MgHg2SSe2 in P3m1 | r2SCAN | volume: 21.9 Å³/atom
Na2LaBiS4 in P2/m | r2SCAN | volume: 24.7 Å³/atom
Ti3Cu4 in I4/mmm | HSE06 | volume: 13.9 Å³/atom; vs lab value: volume = 13.86 Å³/atom (diffraction)
SrMgGe in Pnma | LDA | volume: 24.2 Å³/atom
Ca2PtGaO6 in R-3 | HSE06 | volume: 11.2 Å³/atom
Sr2Pd3 in Immm | PBEsol | volume: 22.6 Å³/atom
Ti2AlSn in I-4m2 | HSE06 | volume: 17.5 Å³/atom
BaCu2SiTe3Se in Cm | HSE06 | volume: 28.8 Å³/atom
InAl2PAs2 in P3m1, under uniaxial strain of +2% in the [0001] direction | r2SCAN | volume: 24.0 Å³/atom
antiferroelectric sodium cyanide | r2SCAN | volume: 15.7 Å³/atom
K4Pb2Bi3Sb in Cm | PET-MAD-S 1.6 (machine-learned potential) | volume: 44.3 Å³/atom
Al2SSe2 in Cc, +2% biaxial strain in the (010) plane | r2SCAN+D3(BJ) | volume: 24.4 Å³/atom
Ga2Si2S3O3 in P1 | r2SCAN | volume: 16.2 Å³/atom
pyrochlore lanthanum hafnate | SevenNet-l3i5 (machine-learned potential) | volume: 14.3 Å³/atom
NbRh7 in Fm-3m | BLYP | volume: 15.2 Å³/atom
Ga4SnSb2Te in I-42m | PBEsol | volume: 29.1 Å³/atom
BaBi2S4 in R-3m | r2SCAN+rVV10+SOC | volume: 27.7 Å³/atom
MgBe2SeS2 in Cc, under uniaxial strain of +1.2% in the [001] direction | r2SCAN+D4 | volume: 17.8 Å³/atom
AuSe2 in P6_3/mmc | r2SCAN+SOC | volume: 24.4 Å³/atom
BaSrHgSb2 in Cmc21 | r2SCAN | volume: 35.6 Å³/atom
TiNi2B2 in I4/mmm | r2SCAN+rVV10 | volume: 9.3 Å³/atom
CuInW2O8 in C2/c | HSEsol | volume: 11.4 Å³/atom; vs lab value: volume = 11.68 Å³/atom (diffraction)
SnGe6C in P3m1, +1.5% uniaxial strain along [0001] | PBEsol | volume: 21.5 Å³/atom
strontium pyroantimonate (Sr2Sb2O7) in Imma, ε_biax = -1.6% in the (001) plane | PBEsol | volume: 13.3 Å³/atom
LaAlPAs in R3m | r2SCAN | volume: 29.0 Å³/atom
Pb3CdSSe3 in Imm2, ε_biax = -0.5% in the (001) plane | rVV10 | volume: 28.0 Å³/atom
CuPdAs in F-43m | r2SCAN+rVV10 | volume: 15.9 Å³/atom
TiNbZn2 in P4/mmm | r2SCAN+D3(BJ) | volume: 15.2 Å³/atom
ZnHf4InC2 in P-6m2 | PBEsol | volume: 16.6 Å³/atom
Li2YSbTeSe3 in Pm | PBEsol | volume: 23.7 Å³/atom
potassium metagallate (KGaO2) in I-42d | WC | volume: 15.0 Å³/atom; vs lab value: KGaO2 (Pbca): volume = 15.07 Å³/atom (diffraction)
B4N2AsP in Pm, under 1.5 GPa | HSE06 | volume: 8.9 Å³/atom